DFT results

As measured, NbSe2 (P-6m2) has a volume of 21.56 Å³/atom (diffraction). At the r²SCAN+D3(BJ) level, 1T-NbSe2 shows a mean atomic volume of 21.9 Å3/atom.

In the lab, TaPt2 (Cmcm) shows a volume of 15.90 Å³/atom (diffraction). According to HSEsol, TaPt2 (Immm) has a mean atomic volume of 15.4 Å3/atom.

At the GGA-PBEsol level, trigonal Mg2CoO3 (No. 164) shows a mean atomic volume of 9.2 Å3/atom.

According to GGA-PBEsol, trigonal KLiBe2As2 (No. 164) has a mean atomic volume of 18.2 Å3/atom.

Experiment gives MgTe2 (Pa-3) a volume of 28.89 Å³/atom (diffraction). According to GGA-PBEsol, MgTe2 (Pnnm) has a mean atomic volume of 29.6 Å3/atom.

At the SG4 level, monoclinic Sn5GeSi3C (No. 8) (at 1 GPa) shows a mean atomic volume of 24.0 Å3/atom.

According to r²SCAN+SOC, orthorhombic InScAl3Sb5 (No. 44) has a mean atomic volume of 31.8 Å3/atom.

According to PET-MAD-S 1.6 (machine-learned potential), rhombohedral Mo4N3 (No. 166) has a mean atomic volume of 10.9 Å3/atom.

According to PET-MAD-S 1.6 (machine-learned potential), orthorhombic HfZr2Rh6Ga3 (No. 71) has a mean atomic volume of 15.6 Å3/atom.

At the AM05 level, tetragonal LaCu2Zn2 (No. 139) (+1% biaxial strain in the (110) plane) shows a mean atomic volume of 17.7 Å3/atom.

Experimentally, CdIn2Te4 (I-4) has a volume of 34.10 Å³/atom (diffraction). According to r²SCAN, CdIn2Te4 (I-42m) has a mean atomic volume of 36.2 Å3/atom.

At the r²SCAN level, Zn2SnPbSb4 (I-4) (at 3 GPa) shows a mean atomic volume of 30.4 Å3/atom.

According to HSE06, orthorhombic Sc3GeSe2 (No. 71) (-1.5% uniaxial strain along [100]) has a mean atomic volume of 20.3 Å3/atom.

According to r²SCAN+SOC, Zr4Hf4SiGe3 (I4mm) has a mean atomic volume of 19.8 Å3/atom.

At the PET-OMat-S (machine-learned potential) level, triclinic AgInGeTe3S (No. 1) shows a mean atomic volume of 33.0 Å3/atom.

At the PET-OMat-S (machine-learned potential) level, orthorhombic Sc2IrPd (No. 65) shows a mean atomic volume of 17.5 Å3/atom.

At the PET-OMat-S (machine-learned potential) level, rhombohedral TaWMoAs3 (No. 146) shows a mean atomic volume of 16.8 Å3/atom.

According to Stillinger-Weber (force field), rhombohedral CdZnSSe (No. 160) has a mean atomic volume of 23.6 Å3/atom.

According to r²SCAN, Sn2GePb5 (Pm) (+4.5% biaxial strain in the (001) plane) has a mean atomic volume of 40.0 Å3/atom.

According to r²SCAN, orthorhombic Na2CaCl4 (No. 65) has a mean atomic volume of 26.0 Å3/atom.

At the BLYP level, YZrPtPd (F-43m) shows a mean atomic volume of 20.8 Å3/atom.

At the PET-MAD-S 1.6 (machine-learned potential) level, monoclinic Ag4Al (No. 12) shows a mean atomic volume of 16.9 Å3/atom.

According to LDA, tetragonal InYSn2 (No. 123) has a mean atomic volume of 23.9 Å3/atom.

At the HSE06 level, tetragonal PbZn4SSe4 (No. 119) shows a mean atomic volume of 25.1 Å3/atom.

At the GGA-PBEsol level, LuSeF (P4/nmm) shows a mean atomic volume of 16.4 Å3/atom.

When unstrained In2Te3 (F-43m) is measured, the volume is 35.18 Å³/atom (diffraction). According to r²SCAN+D3(BJ), Bi2Te3-type In2Te3 (-1.2% uniaxial strain along [0001]) has a mean atomic volume of 30.7 Å3/atom.

At the r²SCAN level, tetragonal ordered In0.5Ga0.5N (No. 115) (-1% biaxial strain in the (100) plane) shows a mean atomic volume of 13.2 Å3/atom.

At the HISS level, tetragonal HfNb2O4 (No. 141) shows a mean atomic volume of 10.9 Å3/atom.

According to PET-MAD-S 1.6 (machine-learned potential), orthorhombic BaAu2SiSe4 (No. 23) has a mean atomic volume of 27.4 Å3/atom.

According to SevenNet-l3i5 (machine-learned potential), tetragonal Ca6MgCd3Ga2 (No. 107) has a mean atomic volume of 27.7 Å3/atom.

At the LDA level, cubic CuAl7 (No. 225) shows a mean atomic volume of 15.0 Å3/atom.

At the vdW-DF-cx level, cubic RbPN2 (No. 227) shows a mean atomic volume of 13.5 Å3/atom.